First-principles data

When CsRb3Pd2C4 (Cm) is calculated with PET-OMAD-S (machine-learned potential), the incompressibility is 33 GPa. When RhRu (P3m1, No. 156) is calculated with DFT (LDA), the DOS near E_F (about ±0.2 eV) is 1.008 states/eV per atom and the Fermi-surface average of v_F is 4.883 10⁵ m/s. We ran DFT-PBEsol on TiMo3 (P4/mmm) and found that its θ_D from the mean sound velocity is 431.6 K. We ran DFT-PBEsol on B2 AuZn (Pm-3m, No. 221) and found that its volume is 15.3 Å3/atom. Experimentally, it has a volume of 15.48 Å³/atom (diffraction).